Calculated properties

Q: What does EAM (force field) give for Al1 Ta1 Ti1 (No. 194)?
A: The bulk modulus K is 113 GPa.

Q: What does r2SCAN meta-GGA give for LaNi2TaO6 (R3)?
A: The bulk modulus K is 147 GPa.

Task: estimate the PBEsol+DMFT result for TiTe3 (P4/mmm) (on the lattice of SnTe3).
Answer: largest long-lived d-shell local moment in the paramagnetic state 1.947 Bohr magnetons and highest instantaneous on-site magnetic moment of the d electrons 2.126 Bohr magnetons

Task: estimate the r2SCAN+D3(BJ) result for H1 I2 Lu1 (No. 194).
Answer: calculated VBM–CBM gap 3.2 eV

Q: What does HSE06 hybrid DFT give for Ga2 Tl1 (No. 139) (remark: doubtful: it relaxed to a cell whose proportions differ from the given one's by over 8%)?
A: The mean density of states in a window of roughly ±0.2 eV centred on EF is 0.434 states/eV per atom, the mean magnitude of the group velocity on the Fermi surface is 10.53 10⁵ m/s, the second-order elastic constant C11 is 30.54 GPa, the second-order elastic constant C12 is 45.80 GPa, the second-order elastic constant C13 is 40.80 GPa and the second-order elastic constant C33 is 39.18 GPa.

Task: estimate the PET-OMat-S (machine-learned potential) result for Al1 Fe3 Pt12 (No. 123) (remark: not the ground state; without LO-TO splitting).
Answer: ω_max(Γ) 225 cm⁻¹

Q: What does BEEF-vdW give for Gd3 In1 Mg2 (No. 65)?
A: The calculated VBM–CBM gap is 0.0 eV.

Task: estimate the TM result for Al4 Ir1 Rh3 (No. 123) (at 2.5 GPa).
Answer: mean density of states in a window of roughly ±0.2 eV centred on EF 0.266 states/eV per atom

When O4 Pb3 (Pbam) is measured, the volume is 18.21 Å³/atom (240 K, diffraction).
Q: What does r2SCAN+rVV10 give for O4 Pb3 (No. 14)?
A: The volume per atom is 18 Å³ per atom.

Q: What does vdW-DF2 give for ordered WSe0.25Te1.75 (No. 156)?
A: The volume per atom is 29 Å³ per atom.

Task: estimate the DFT (PBEsol) result for Mn4Co3Fe (P4/mmm).
Answer: mean density of states in a window of roughly ±0.2 eV centred on EF 0.957 states/eV per atom, degree of spin polarisation around EF 79.64 %, maximum site-projected spin moment 2.706 Bohr magnetons, magnetocrystalline anisotropy energy (positive for an easy axis) -0.010 meV per atom, magnetocrystalline anisotropy energy density (positive for an easy axis) -0.142 MJ/m³ and orbital moment of the most magnetic element 0.015 Bohr magnetons

Q: What does SevenNet-l3i5 (machine-learned potential) give for Al3 Np1 (No. 221)?
A: The volume per atom is 19 Å³ per atom.